First-principles data

At the DFT-PBE level, a sheet of TiSnSe4 (-0.8% biaxial strain in its plane) shows a work function of 5.75 eV.
At the revTPSS level, NbNi3 (space group Pmmn) (+1.2% biaxial strain in the (010) plane) shows a density of states within about 0.2 eV of the Fermi level of 0.652 states/eV per atom.
At the DFT-PBEsol level, the V-W compound VW (space group No. 65) shows a density of states at the Fermi level of 0.880 states/eV per atom and a mean Fermi velocity of 5.054 10⁵ m/s.
At the DFT-PBEsol level, InGaO3 (indium gallium oxide) (space group No. 8) ((010) in-plane biaxial strain of -1.6%) shows a longest distance from In to its first shell of neighbours of 2.195 Å and a strain normal to the (010) plane of 1.090 %.
Experiment gives Pb0.5Sr0.5TiO3 (alloy) an optical gap of 3.55 eV (film). At the PBE+U level, SrPbTi2O6 (space group Imm2) (-1.5% uniaxial strain along [001]) shows a calculated band gap of 2.54 eV.
At the revPBE level, B2 TaRu (space group Pm-3m) (remark: without LO-TO splitting) shows a top optical phonon of 136 cm⁻¹.
Experimentally, HgS (F-43m) has a highest zone-centre phonon of 177 cm⁻¹ (film, optical spectra). According to DFT-PBEsol, mercuric sulfide (space group No. 216) (cell parameters taken from HgSe) (remark: without LO-TO splitting) has a top optical phonon of 122 cm⁻¹.
According to DFT-r2SCAN, In5AlN6 (space group P-4m2) (+2.25% biaxial strain in the (001) plane) has a strain normal to the (001) plane of -3.051 %.
According to B3LYP, Lu1 O7 Sc1 Si2 (space group No. 5) ((010) in-plane biaxial strain of +1.6%) has a calculated smallest direct gap of 7.051 eV.
At the DFT-PBEsol level, CdZn2In2O6 (cadmium zinc indium oxide) (space group No. 160) ((11-20) in-plane biaxial strain of +0.8%) shows a volume of 13.6 Å³ per atom.
According to DFT-PBEsol, the Ru-Ni compound Ru2Ni (space group No. 164) has a resistivity times mean free path, ρλ (mean over directions) of 4.319 10⁻¹⁶ Ω m², a resistivity times mean free path, ρλ (in the basal plane) of 3.829 10⁻¹⁶ Ω m², a resistivity times mean free path, ρλ (along c) of 5.808 10⁻¹⁶ Ω m², a Poisson's ratio (Hill average) of 0.288, a longitudinal speed of sound in a polycrystal of 6.464 km/s and a transverse speed of sound in a polycrystal of 3.529 km/s.
At the DFT-r2SCAN level, Co2 Ge1 Pd2 Si3 (space group No. 6) (remark: doubtful: it includes the strain energy of another functional's geometry) shows an energy of formation of -0.41 eV per atom.
According to DFT-PBE, a two-dimensional (2D) nanosheet of Pb2 S1 Se1 (remark: without LO-TO splitting) has a top optical phonon of 236 cm⁻¹.
At the WC level, α-molybdenum monoboride ((100) in-plane biaxial strain of +3%) shows a density of states within about 0.2 eV of the Fermi level of 0.382 states/eV per atom.
At the DFT-PBEsol level, C1 Mo1 Si1 Zr1 (space group No. 160) shows an energy of formation of -0.45 eV per atom.
Measurements on AlP (zincblende, F-43m) find a band gap of 2.43 eV (300 K, indirect). According to DFT-PBEsol, wurtzite aluminium phosphide (space group No. 186) has a calculated band gap of 1.84 eV.